Computed values

aluminium sulfide in R32 | vdW-DF3-opt2 | mean atomic volume: 20.3 A^3/atom
BaRuGeO in P4/nmm | r²SCAN+rVV10 | mean atomic volume: 19.0 A^3/atom
WZnMgO5 in C2/m | DFT-r2SCAN | mean atomic volume: 14.1 A^3/atom
TiHgTeO6 in P312 | DFT-r2SCAN | mean atomic volume: 12.7 A^3/atom
Ti5ScN3 in C2/m | DFT-r2SCAN | mean atomic volume: 13.1 A^3/atom
KB3SeO7 in P21/c | DFT-HSE06 | mean atomic volume: 15.6 A^3/atom
Co4NiTe4 in P-1 | DFT-r2SCAN | mean atomic volume: 18.9 A^3/atom
magnesium pyrosulfate in Cc, non-spin-polarized | DFT-r2SCAN | mean atomic volume: 12.8 A^3/atom
Yb3AsN in Pnma | DFT-r2SCAN | mean atomic volume: 20.5 A^3/atom
PtNi2 in I41/amd | DFT-r2SCAN | mean atomic volume: 12.3 A^3/atom
Ir15O2 in P-3 | DFT-r2SCAN | mean atomic volume: 14.6 A^3/atom
PtGd2 in Pnma | DFT-r2SCAN | mean atomic volume: 25.7 A^3/atom; vs lab value: volume 25.52 Å³/atom (diffraction)
AgBi12Ga11O48 in Cmmm | DFT-HSE06 | mean atomic volume: 11.7 A^3/atom
PtMo2 in P-1, non-spin-polarized | DFT-r2SCAN | mean atomic volume: 15.6 A^3/atom
Nb2RaO6 in Fd-3m | DFT-r2SCAN | mean atomic volume: 15.4 A^3/atom
GaZnLiSi3S3 in Pmc21 | r²SCAN+rVV10 | mean atomic volume: 19.8 A^3/atom